1. CsRbPdS2 (Imm2, No. 44): HSE06 hybrid DFT heat of formation -1.01 eV/atom
2. CaAgF4 (I41/a): SevenNet-0+D3(BJ) (machine-learned potential) heat of formation -2.47 eV/atom
3. PtPdTe3Se (P3m1, No. 156): DFT (PBEsol) (remark: doubtful: it includes the strain energy of another functional's geometry) heat of formation -0.34 eV/atom
4. YTaO4 (I41md): r2SCAN meta-GGA heat of formation -3.49 eV/atom; vs experiment: YTaO4 (M' monoclinic, P2/c): formation enthalpy = -2067 kJ/mol (powder, 298 K, oxide melt solution calorimetry with literature oxide enthalpies)
5. Zr3Fe2Rh (P4/mmm, No. 123): r2SCAN meta-GGA heat of formation -0.33 eV/atom
6. OsRuRh8 (P2/m): HSE06 hybrid DFT heat of formation 0.02 eV/atom
7. Pt4S2Se3Te3 (Cm, No. 8): rVV10 heat of formation -0.34 eV/atom
8. GeSiO4 (P2_1/c, No. 14): DFT (PBEsol) heat of formation -2.23 eV/atom
9. HfSeTe (Cm, No. 8): vdW-DF-cx (remark: doubtful: it includes the strain energy of another functional's geometry) heat of formation -1.11 eV/atom
10. MgCdTeSe (Cc, No. 9): MACE-MPA-0 (machine-learned potential) heat of formation -0.81 eV/atom
11. Al6NAsSb4 (C2, No. 5): SevenNet-l3i5+D3(BJ) (machine-learned potential) heat of formation -0.19 eV/atom
12. K3Na3Bi2 (P3m1, No. 156): PET-OMat-S (machine-learned potential) heat of formation -0.37 eV/atom
13. AcFBrI (R3m), sheet, 1 layer: r²SCAN+D3(BJ)+SOC heat of formation -3.07 eV/atom
14. Ir3Co4 (R-3m, No. 166): r²SCAN+rVV10 heat of formation 0.07 eV/atom
15. Li12TaBi3O16 (R3m, No. 160): DFT (PBEsol) heat of formation -1.81 eV/atom
16. monoclinic Cu2GeS3: TM (remark: doubtful: it includes the strain energy of another functional's geometry) heat of formation -0.30 eV/atom; vs experiment: formation enthalpy = -213.7 kJ/mol (298 K, EMF)
17. Cu5Pt3Ni6 (Cm): PET-OMat-S (machine-learned potential) heat of formation -0.02 eV/atom
18. Sr2Bi3 (Pnna, No. 52): r²SCAN+rVV10 (remark: doubtful: it includes the strain energy of another functional's geometry) heat of formation -0.85 eV/atom
19. Zn3Hg4STe6 (Cm, No. 8): PET-MAD-S 1.6 (machine-learned potential) heat of formation -0.38 eV/atom
20. Rb2PtTe2 (Immm, No. 71): BEEF-vdW (remark: doubtful: it includes the strain energy of another functional's geometry) heat of formation -0.82 eV/atom
21. ZnGa2Se4 (Fd-3m, No. 227): DFT (PBEsol) heat of formation -0.50 eV/atom
22. Ba3SrO4 (Amm2, No. 38): optPBE-vdW heat of formation -2.73 eV/atom
23. tetragonal SrHfO3 (I4/mcm, No. 140): r2SCAN meta-GGA heat of formation -3.75 eV/atom; vs experiment: SrHfO3 (monoclinic): formation enthalpy = -3.6972 eV/atom (298 K)
24. Ag4Zn4Al3GaTe12 (P1): PET-OMat-S (machine-learned potential) heat of formation -0.38 eV/atom
25. WGe2 (P6222): PET-OMAD-S (machine-learned potential) heat of formation 0.02 eV/atom
26. SiSn (Pnnm, No. 58): mBEEF (remark: doubtful: it includes the strain energy of another functional's geometry) heat of formation 0.14 eV/atom
27. HfZr2Se3Te3 (Cm, No. 8): r²SCAN-L (remark: doubtful: it includes the strain energy of another functional's geometry) heat of formation -1.23 eV/atom
28. Ca4Cd3HgGe4 (I-42m): SG4 heat of formation -0.47 eV/atom
29. Sr4Pt2Au (R-3m, No. 166): PET-OMAD-S (machine-learned potential) heat of formation -0.63 eV/atom
30. CsAuClF2 (C2/m): SCAN+rVV10 (remark: doubtful: it includes the strain energy of another functional's geometry) heat of formation -1.73 eV/atom
31. Hf4TiV2N7 (R3m): SCAN+rVV10 (remark: not the ground state; doubtful: it includes the strain energy of another functional's geometry) heat of formation -1.77 eV/atom
32. PtPd3Se8 (C2/m, No. 12): OFR2 (remark: doubtful: it includes the strain energy of another functional's geometry) heat of formation -0.37 eV/atom